Calculated properties

[r2SCAN meta-GGA] PtSr₂H₅ in Cmmm, orthorhombic: density = 5.71 g cm⁻³, energy above the lowest-energy combination of other phases = 37 meV atom⁻¹, cohesive energy = 3.27 eV/atom
[r2SCAN+rVV10] dysprosium metaborate in C2/c, monoclinic: K0 = 146 GPa
[r2SCAN meta-GGA] Be₇Mn₆ in I4/mmm, tetragonal: formation energy per atom = -0.1 eV/atom
[r2SCAN+U] PdCoTl₂Cl₆ in Fm3̄m, cubic: calculated Eg^dir = 1.10 eV
[r2SCAN+rVV10] CoSCl in R3m, rhombohedral: magnetic moment per atom = 0.0 μB per atom
[r2SCAN+rVV10] PdAsS in C2/c, monoclinic: density = 6.01 g cm⁻³, energy above the lowest-energy combination of other phases = 49 meV atom⁻¹, cohesive energy = 3.91 eV/atom
[r2SCAN meta-GGA] SrPd2Pb2 in I4/mmm: density = 9.16 g cm⁻³, cohesive energy = 3.65 eV/atom, Fermi-level density of states = 0.545 per eV per atom
[r2SCAN+rVV10] VScBa₂O₆ in R3̄m, rhombohedral: cell volume per atom = 14 Å³ per atom
[r2SCAN+DMFT on the frontier bands at 600 K, paramagnetic] cobaltic fluoride in C2/c, monoclinic, bands: r2scan, kelvin: 600: band gap in the paramagnetic state (frontier-band DMFT) = 4.2 eV, long-time local moment mz (frontier-band DMFT, PM phase) = 0.0 μB, single-axis instantaneous local moment (frontier-band DMFT) = 0.17 μB
[HSE06 hybrid DFT] TaTl₃S₄ in R32, rhombohedral: calculated energy band gap = 3.4 eV; vs observed: TaTl3S4 (I-43m): optical gap = 2.6 eV (optical transmittance edge)
[r2SCAN+U] Mn₂CsO₄ in I4̄, tetragonal: density = 3.53 g cm⁻³, energy above the lowest-energy combination of other phases = 244 meV atom⁻¹
[r2SCAN+U] CrCs₂Br₄ in P4/mmm, tetragonal: formation energy per atom = -1.6 eV/atom
[GGA-PBE] Al₂Re₄Ce in Cmmm, orthorhombic: magnetic moment per atom = 0.0 μB per atom
[r2SCAN meta-GGA] BaCuZnAs2 in Cccm: cell volume per atom = 22 Å³ per atom
[GGA-PBE] skutterudite Ru₄LaP₁₂: cell volume per atom = 16 Å³ per atom
[r2SCAN+rVV10] Cs₃GeF₇ in Pm3̄m, cubic: cell volume per atom = 20 Å³ per atom; vs observed: Cs3GeF7 (P4/mbm): volume = 20.06 Å³/atom (diffraction)
[r2SCAN meta-GGA] CuCs₂O₂ in Ibam, orthorhombic (remark: the magnetic order is undecided): magnetic moment per atom = 0.2 μB per atom
[HSE06 hybrid DFT] SrB₂C₄ in Amm2, orthorhombic: calculated Eg^dir = 0.25 eV
[GGA-PBEsol] IrOs₂PaB₂ in Cmmm, orthorhombic: calculated energy band gap = 0.0 eV
[r2SCAN meta-GGA] Cs4BaS3 in Pm, no spin: cell volume per atom = 42 Å³ per atom
[HSE06 hybrid DFT] NaScC₂O₆ in R3̄, rhombohedral: calculated energy band gap = 6.0 eV
[DD-r2SCANH with spin-orbit coupling] caesium hexafluorobismuthate in R3̄, rhombohedral: calculated energy band gap = 9.1 eV
[r2SCAN meta-GGA] Hf₂CrMn₂N₅ in C2/m, monoclinic: magnetic moment per atom = 0.0 μB per atom
[r2SCAN+rVV10] FeCuTl₂F₆ in Fm3̄m, cubic: density = 7.50 g cm⁻³, energy above the lowest-energy combination of other phases = 42 meV atom⁻¹, cohesive energy = 4.01 eV/atom